crystal & symmetry & system & functional & remark & result & lab value \\
\hline
Ca$_{2}$LaNaSe$_{4}$ & Cmmm, No. 65 & - & HSE06 & - & theoretical smallest direct gap 2.928 eV; hole mass (harmonic mean over directions) 0.555 m_e & - \\
HfSeHBr & R3m & - & rev-vdW-DF2 & - & theoretical smallest direct gap 2.184 eV & - \\
Ag$_{3}$TaSSe$_{3}$ & R3m, No. 160 & (11$\bar{2}$0) plane strained biaxially by +1% & MGGAC & - & theoretical smallest direct gap 2.488 eV & - \\
PbCd$_{4}$Se$_{5}$ & R3m, No. 160 & in the PbCd$_{4}$S$_{5}$ lattice & r2SCAN & - & theoretical smallest direct gap 1.564 eV & - \\
W$_{2}$TiSe$_{6}$ & P$\bar{6}$m2, No. 187 & - & HSE06 & doubtful: the gap is so narrow that the bands may be crossed or inverted & theoretical smallest direct gap 1.318 eV & - \\
CCl3F3Si & C2/m & - & OFR2 & - & theoretical smallest direct gap 6.329 eV & - \\
SnGeSe2 & Pm & -1.5% uniaxial strain along [010] & HSE06@PBE & - & theoretical smallest direct gap 1.327 eV & - \\
C$_{2}$H$_{6}$Mg & P2$_{1}$/c, No. 14 & - & HSE06+D3(BJ) & - & theoretical smallest direct gap 3.594 eV; hole mass (harmonic mean over directions) 3.079 m_e & - \\
ScGaAl$_{2}$O$_{6}$ & P$\bar{3}$m1, No. 164 & - & GW (G₀W₀@PBE) & - & theoretical smallest direct gap 5.425 eV & - \\
zincblende BeS & - & (001) plane strained biaxially by -2% & RS-DDH & - & theoretical smallest direct gap 7.013 eV & - \\
C12F8N4O2 & C2/m & - & LDA & - & theoretical smallest direct gap 1.165 eV & - \\
SO3 & P-421c & - & HSE06+D3(BJ) & - & theoretical smallest direct gap 7.590 eV; median energy of the optical transitions 13.44 eV & - \\
CaAgTeI & R-3m & - & HSE06+D3 & - & theoretical smallest direct gap 2.774 eV; hole mass (harmonic mean over directions) 0.523 m_e & - \\
C$_{12}$H$_{12}$Cl$_{12}$ & P$\bar{1}$, No. 2 & - & LDA & - & theoretical smallest direct gap 4.248 eV & - \\
NaNbS$_{2}$ & P$\bar{6}$m2, No. 187 & (0001) plane strained biaxially by -3% & r²SCAN+D3(BJ) & - & theoretical smallest direct gap 1.783 eV & - \\
PbAl2ZrO6 & Amm2 & - & CAM-B3LYP & - & theoretical smallest direct gap 7.781 eV; median energy of the optical transitions 12.42 eV & - \\
CdSn$_{2}$Zn$_{3}$O$_{6}$ & P4mm, No. 99 & - & HSE06 & - & theoretical smallest direct gap 1.958 eV & - \\
Mo$_{2}$SSe$_{3}$ & P3m1, No. 156 & - & DD-r²SCANH & - & theoretical smallest direct gap 1.566 eV & - \\
SrZn$_{2}$F$_{6}$ & C2/m, No. 12 & - & HSE06 & - & theoretical smallest direct gap 7.197 eV & - \\
SbNO & I2$_{1}$2$_{1}$2$_{1}$, No. 24 & - & HSE06 & - & theoretical smallest direct gap 2.957 eV; hole mass (harmonic mean over directions) 3.642 m_e & - \\
HfS$_{3}$ & P2$_{1}$/m, No. 11 & -0.5% uniaxial deformation along [010] & HSE06+D3 & - & theoretical smallest direct gap 1.951 eV; energy relative to the unstrained cell 0.275 meV/atom; uniaxial stress, positive in tension -0.783 GPa & HfS3 (monoclinic ZrSe3-type, P21/m): smallest direct gap 2.3 eV (nanostructure, UV-vis-NIR absorption) \\
CdGaSiN3 & Cc & - & HSE06 & - & theoretical smallest direct gap 3.609 eV; median energy of the optical transitions 9.217 eV & - \\
InGa$_{2}$TeSe$_{2}$ & P3m1, No. 156 & - & MVS & - & theoretical smallest direct gap 1.376 eV & - \\
Mg$_{3}$HgZn$_{4}$Se$_{8}$ & P3m1, No. 156 & (0001) plane strained biaxially by -2% & HSE06 & - & theoretical smallest direct gap 1.498 eV; energy relative to the unstrained cell 6.822 meV/atom; mean in-plane stress, positive in tension -2.135 GPa & - \\
KSbI$_{4}$ & C2/m, No. 12 & +1.5% biaxial strain in (100), no Poisson relaxation & TM & - & theoretical smallest direct gap 1.683 eV & - \\
Sr$_{3}$ZnO$_{4}$ & Amm2, No. 38 & - & DD-r²SCANH & - & theoretical smallest direct gap 4.461 eV; median energy of the optical transitions 10.75 eV & - \\
Zn$_{5}$HgS$_{6}$ & P1, No. 1 & in the Zn$_{5}$HgSe$_{6}$ lattice & LDA & - & theoretical smallest direct gap 0.973 eV & - \\
FePSe & P2$_{1}$/c, No. 14 & - & HSE06 & - & theoretical smallest direct gap 1.383 eV; hole mass (harmonic mean over directions) 1.255 m_e & - \\
C5H4N2O2 & P21/m & -1% uniaxial strain along [010] & HSE06+D3 & - & theoretical smallest direct gap 4.416 eV; energy relative to the unstrained cell -0.021 meV/atom; uniaxial stress, positive in tension -0.274 GPa & - \\
HfZr$_{2}$Se$_{6}$ & P$\bar{3}$1c, No. 163 & (0001) plane strained biaxially by +1% & rev-vdW-DF2 & - & theoretical smallest direct gap 0.976 eV & - \\
theta-Al$_{2}$O$_{3}$ & - & [100] axis strained by +3.6%, remaining dimensions unchanged & WC & - & theoretical smallest direct gap 4.559 eV & unstrained Al2O3 (α, R-3c): band gap 8.7 eV (single crystal) \\
C$_{8}$O$_{4}$Se$_{2}$ & Pca2$_{1}$, No. 29 & - & revPBE0+SOC & - & theoretical smallest direct gap 3.042 eV & - \\